{"compound": "AuOSb", "space_group": "P-1, no. 2", "method": "r2SCAN+rVV10", "volume per atom [Å³ per atom]": 19.1}
{"compound": "Cd6O10Pr2", "space_group": "C2/m, no. 12", "method": "DFT (r2SCAN)", "volume per atom [Å³ per atom]": 15.3}
{"compound": "BeO", "space_group": "I4_1md, no. 109", "expt.": "BeO (P63mc): volume = 6.90 Å³/atom (diffraction)", "method": "DFT (r2SCAN)", "volume per atom [Å³ per atom]": 8.7}
{"compound": "Bi4TeS5", "space_group": "Pmn21", "method": "r2SCAN+rVV10", "volume per atom [Å³ per atom]": 27.0}
{"compound": "MnZn2", "space_group": "Fd-3m, no. 227", "method": "DFT (r2SCAN)", "volume per atom [Å³ per atom]": 14.4}
{"compound": "Ag4ZnS3", "space_group": "P21", "method": "r2SCAN+rVV10", "volume per atom [Å³ per atom]": 18.7}
{"compound": "LiMgNiMoO4", "space_group": "I-4m2", "method": "r2SCAN+U", "volume per atom [Å³ per atom]": 9.6}
{"compound": "cubic O2Th", "expt.": "volume = 14.63 Å³/atom (diffraction)", "method": "DFT (r2SCAN)", "volume per atom [Å³ per atom]": 14.7}
{"compound": "NaAgCuAuS2", "space_group": "P21/c", "method": "DFT (r2SCAN)", "volume per atom [Å³ per atom]": 19.7}
{"compound": "F5Mn2", "space_group": "C2/c, no. 15", "method": "r2SCAN+U+rVV10", "volume per atom [Å³ per atom]": 12.8}
{"compound": "IrNi11", "space_group": "P-3m1, no. 164", "method": "DFT (r2SCAN)", "volume per atom [Å³ per atom]": 11.0}
{"compound": "S6ScTm3", "space_group": "F222, no. 22", "method": "DFT (r2SCAN)", "volume per atom [Å³ per atom]": 23.9}
{"compound": "KSbTe2", "space_group": "R-3m", "method": "r2SCAN+rVV10", "volume per atom [Å³ per atom]": 35.0}
{"compound": "Br7GePtSm", "space_group": "P-1, no. 2", "method": "r2SCAN+rVV10", "volume per atom [Å³ per atom]": 30.6}
{"compound": "P2Ti", "space_group": "C2/m, no. 12", "system": "nonmagnetic calculation", "method": "r2SCAN+rVV10", "volume per atom [Å³ per atom]": 15.4}
{"compound": "HRe3Se4", "space_group": "P-1, no. 2", "method": "r2SCAN+rVV10", "volume per atom [Å³ per atom]": 20.2}
{"compound": "O6SnTiY2", "space_group": "P2_1/m, no. 11", "method": "r2SCAN+rVV10", "volume per atom [Å³ per atom]": 13.9}
{"compound": "α-SnO", "space_group": "P4/nmm", "expt.": "volume = 18.13 Å³/atom (296 K, diffraction)", "method": "r2SCAN+rVV10", "volume per atom [Å³ per atom]": 17.2}
{"compound": "PtSe2Sr", "space_group": "C2/m, no. 12", "method": "DFT (r2SCAN)", "volume per atom [Å³ per atom]": 26.6}
{"compound": "Al5Au3Mg", "space_group": "P4/nmm, no. 129", "method": "DFT (r2SCAN)", "volume per atom [Å³ per atom]": 18.4}
{"compound": "K3O8P2Tm", "space_group": "P2_1/m, no. 11", "method": "DFT (r2SCAN)", "volume per atom [Å³ per atom]": 13.6}
{"compound": "CrMnNbO6", "space_group": "P4_2nm, no. 102", "method": "r2SCAN+U", "volume per atom [Å³ per atom]": 10.3}
{"compound": "ordered KTe0.5Se1.5", "space_group": "P2_1/c, no. 14", "method": "r2SCAN+rVV10", "volume per atom [Å³ per atom]": 34.6}
{"compound": "InMgN3Si", "space_group": "P6_1, no. 169", "method": "DFT (r2SCAN)", "volume per atom [Å³ per atom]": 12.0}